Simulation summary

| Compound | Symmetry | System | measured | Method | Result |
|---|---|---|---|---|---|
| FeInO3 | R32 | under 4 GPa | - | PBEsol | lattice constant a 5.246 Å; cell parameter along the c axis 13.89 Å; volumetric mass density 6.582 g/cm3; mean NN distance 2.009 Å |
| Cu2SSe | P3m1 | - | - | LDA | lattice constant a 3.785 Å; cell parameter along the c axis 16.64 Å; volumetric mass density 5.745 g/cm3; mean NN distance 2.245 Å; distance from copper to the closest atom in its first coordination shell 2.195 Å; maximum distance from Cu to its first-shell neighbors 2.339 Å |
| wurtzite SnC | P63mc | - | - | PBEsol | lattice constant a 3.553 Å; cell parameter along the c axis 5.818 Å; volumetric mass density 6.823 g/cm3; mean NN distance 2.176 Å |
| InAlN2 | R-3m | +0.5% biaxial strain in the (0001) plane | - | PBEsol | lattice constant a 3.091 Å; cell parameter along the c axis 15.24 Å; volumetric mass density 6.709 g/cm3; mean NN distance 2.146 Å; distance from nitrogen to the closest atom in its first coordination shell 2.097 Å; maximum distance from N to its first-shell neighbors 2.293 Å |
| CaZn2Ge2 | P4/nmm | - | - | PBEsol | lattice constant a 4.226 Å; cell parameter along the c axis 10.55 Å; volumetric mass density 5.572 g/cm3; mean NN distance 2.626 Å |
| Ho2Y3Fe5Al | Cmcm | - | - | PBE | lattice constant a 4.226 Å; lattice constant b 10.12 Å; cell parameter along the c axis 20.32 Å |
| MnCoNi6 | P4/mmm | biaxially strained by +4.5% in the (001) plane | - | PBE | lattice constant a 3.704 Å; cell parameter along the c axis 6.748 Å; volumetric mass density 8.358 g/cm3; mean NN distance 2.490 Å; distance from nickel to the closest atom in its first coordination shell 2.474 Å; maximum distance from Ni to its first-shell neighbors 2.619 Å |
| PbSnBr2I2 | Pm | biaxially strained by +1.6% in the (001) plane | - | rev-vdW-DF2 | lattice constant a 7.813 Å; lattice constant b 4.519 Å; cell parameter along the c axis 32.94 Å; volumetric mass density 5.279 g/cm3; mean NN distance 3.095 Å; distance from tin to the closest atom in its first coordination shell 2.952 Å |
| L11 PtCu | R-3m | -1% uniaxial strain along [0001] | unstrained PtCu (L1_1 (rhombohedral, ordered), R-3m): a = 2.7, c = 12.9 Å; unstrained PtCu (hongshiite, R-3m): density = 15.75 g/cm³ | PBE | lattice constant a 2.748 Å; cell parameter along the c axis 12.83 Å; volumetric mass density 15.37 g/cm3; mean NN distance 2.662 Å; distance from copper to the closest atom in its first coordination shell 2.662 Å; maximum distance from Cu to its first-shell neighbors 2.748 Å |
| HfNbSeSTe2 | - | two-dimensional (2D) nanosheet, in-plane uniaxial ε = +2.4%, ⊥ shortest lattice translation | - | PBEsol | lattice constant a 7.131 Å; lattice constant b 12.77 Å; mean NN distance 2.630 Å; vertical distance between the top and bottom atoms 3.823 Å; distance from hafnium to the closest atom in its first coordination shell 2.529 Å; maximum distance from Hf to its first-shell neighbors 2.844 Å |
| TiCo2Ta | P4/mmm | - | - | PBEsol | lattice constant a 4.248 Å; cell parameter along the c axis 2.958 Å; volumetric mass density 10.78 g/cm3; mean NN distance 2.588 Å; distance from cobalt to the closest atom in its first coordination shell 2.588 Å; maximum distance from Co to its first-shell neighbors 2.588 Å |
| Pt2SnSi | Pmn21 | biaxially strained by -1% in the (001) plane | - | r2SCAN | lattice constant a 3.565 Å; lattice constant b 6.226 Å; cell parameter along the c axis 6.172 Å; volumetric mass density 13.02 g/cm3; mean NN distance 2.540 Å; distance from platinum to the closest atom in its first coordination shell 2.453 Å |
| Ge9Si5 | R3m | +1.6% biaxial strain in the (0001) plane | - | PBEsol | lattice constant a 4.007 Å; cell parameter along the c axis 67.15 Å; volumetric mass density 4.236 g/cm3; mean NN distance 2.414 Å; distance from silicon to the closest atom in its first coordination shell 2.344 Å; maximum distance from Si to its first-shell neighbors 2.437 Å |
| CoAgAl | P3m1 | +2.4% biaxial strain in the (0001) plane | - | PBE | lattice constant a 2.873 Å; cell parameter along the c axis 6.282 Å; volumetric mass density 7.168 g/cm3; mean NN distance 2.543 Å; distance from silver to the closest atom in its first coordination shell 2.768 Å; maximum distance from Ag to its first-shell neighbors 2.873 Å |
| TaFeGe | Pnma | - | a = 6.245 Å (Guinier powder X-ray diffraction, on the paper's own axes) | PBE | lattice constant a 6.268 Å; lattice constant b 3.855 Å; cell parameter along the c axis 7.073 Å |
| Cu2CoSnSe4 | C2 | - | Cu2CoSnSe4 (tetragonal, I-42m): density = 5.6699 g/cm³ (X-ray density) | PBE | lattice constant a 8.056 Å; lattice constant b 11.41 Å; cell parameter along the c axis 5.689 Å; volumetric mass density 5.559 g/cm3; mean NN distance 2.429 Å; lattice angle β of the conventional cell 134.9 ° |